Li3Bi in P6_3/mmc, no. 194, uniaxial [11-20] strain of +1.6% | PBEsol | atomic volume 20.8 Å³/atom
ScYO3 in C2/m | SevenNet-0+D3(BJ) (machine-learned potential) | atomic volume 13.6 Å³/atom
HfNb2N3 in P-3m1 | PBEsol | atomic volume 10.8 Å³/atom
AgAl in Cmmm, no. 65 | r²SCAN | atomic volume 16.7 Å³/atom [observed: AgAl (R-3m): volume 17.18 Å³/atom (diffraction)]